## FrMnP in P4/nmm
GGA-PBEsol results
remark: without LO-TO splitting
highest-frequency Γ mode without LO–TO splitting: 326 cm⁻¹

## SnGeAs₂ in I4̄2d
GGA-PBEsol results
remark: without LO-TO splitting
highest-frequency Γ mode without LO–TO splitting: 247 cm⁻¹

## ZrV₂C in Cmcm
MACE-MPA-0 (machine-learned potential) results
remark: without LO-TO splitting
highest-frequency Γ mode without LO–TO splitting: 415 cm⁻¹

## NbPt in Pm-3m
GGA-PBEsol results
remark: without LO-TO splitting
highest-frequency Γ mode without LO–TO splitting: 36 cm⁻¹

## La2MnCo3As4 in P-4m2
SevenNet-0 (machine-learned potential) results
remark: without LO-TO splitting
highest-frequency Γ mode without LO–TO splitting: 214 cm⁻¹

## Cr₂Fe₂PtNi₃ in I4mm
PET-OMat-S (machine-learned potential) results
remark: without LO-TO splitting
highest-frequency Γ mode without LO–TO splitting: 278 cm⁻¹

## RbPbBi in P63mc
GGA-PBEsol results
remark: without LO-TO splitting
highest-frequency Γ mode without LO–TO splitting: 119 cm⁻¹

## COS in R3m, at 3 GPa
rVV10 results
remark: without LO-TO splitting
highest-frequency Γ mode without LO–TO splitting: 1958 cm⁻¹
lab value: COS (R3m): highest zone-centre phonon 2004 cm⁻¹ (film, 65 K, infrared transmission at normal incidence)

## Cr₃In in Pm3̄n
GGA-PBEsol results
remark: without LO-TO splitting
highest-frequency Γ mode without LO–TO splitting: 292 cm⁻¹

## Sc₅PtAu₄ in P4/mmm
PET-OMat-S (machine-learned potential) results
remark: without LO-TO splitting
highest-frequency Γ mode without LO–TO splitting: 243 cm⁻¹

## VNi in I4₁/amd
MEAM (force field) results
remark: without LO-TO splitting
highest-frequency Γ mode without LO–TO splitting: 462 cm⁻¹

## Sn₂Se₃ in R3̄m
rVV10 results
remark: without LO-TO splitting
highest-frequency Γ mode without LO–TO splitting: 186 cm⁻¹